r²SCAN gives rhombohedral Ra$_{2}$BiNbO$_{6}$ (R$\bar{3}$) a mass per unit volume of 8.65 g cm⁻³, a signed distance to the hull of all other phases (positive above) of 0 meV atom⁻¹ and a crystal binding energy relative to isolated atoms of 5.51 eV per atom.

PBEsol gives hexagonal TaNbB$_{4}$ (P6/mmm) a square-wire resistivity ρ (w = 8 nm, T = 300 K) of 16.4 μΩ·cm.

r2SCAN+rVV10 gives rhombohedral (C$_{3}$H$_{9}$S)$_{2}$(B$_{12}$H$_{12}$) (R$\bar{3}$) a mass per unit volume of 0.85 g cm⁻³, a signed distance to the hull of all other phases (positive above) of 74 meV atom⁻¹ and a crystal binding energy relative to isolated atoms of 4.13 eV per atom.

r2SCAN with spin-orbit coupling gives rhombohedral Hf$_{2}$Ni$_{2}$Bi$_{5}$ (R3m) a r2SCAN average energy separation of spin-split bands at the Fermi level of 108 meV.

r2SCAN+rVV10 predicts that BaMg2CoH8 (R-3m) has a maximum local magnetic moment of 0.66 μB, a saturation magnetization of 0.00 T, an absolute value of the spin polarization at E$_{F}$ of 0.0 % and an energy of the lowest non-ferromagnetic order relative to the ferromagnetic state of -11 meV per magnetic atom.

r2SCAN+rVV10 predicts that monoclinic PbHSCl (C2/m) has a principal component of the electric field gradient at the chlorine nucleus of 5.48 10²¹ V/m², a η$_{Q}$(Cl) of 0.03, a ³⁵Cl nuclear quadrupole resonance frequency of 5.41 MHz and a C$_{Q}$(³⁵Cl) of 10.82 MHz.

HSE06 predicts that monoclinic LiPSe$_{2}$ (Cc) has a calculated E$_{g}$^dir of 1.75 eV and a mass per unit volume of 3.73 g cm⁻³.

r²SCAN gives monoclinic CaMn$_{2}$Bi$_{2}$ (P2$_{1}$/m) an electron effective mass m* of 0.93 mₑ.

Measurements on InTe (Fm-3m) find a volume of 29.22 Å³/atom (diffraction). r²SCAN predicts that rhombohedral InTe (R3m) has a V/N of 37.5 Å³/atom.

r2SCAN+rVV10 gives tetragonal Ba$_{2}$MgCl$_{6}$ (I4/mmm) a calculated E$_{g}$^dir of 5.27 eV.

r²SCAN gives orthorhombic BaAlBS$_{4}$ (I222) a mass per unit volume of 3.05 g cm⁻³, a signed distance to the hull of all other phases (positive above) of 51 meV atom⁻¹ and a crystal binding energy relative to isolated atoms of 4.77 eV per atom.

r²SCAN predicts that pyrochlore Y$_{2}$Pt$_{2}$O$_{7}$ has a calculated E$_{g}$^dir of 2.22 eV.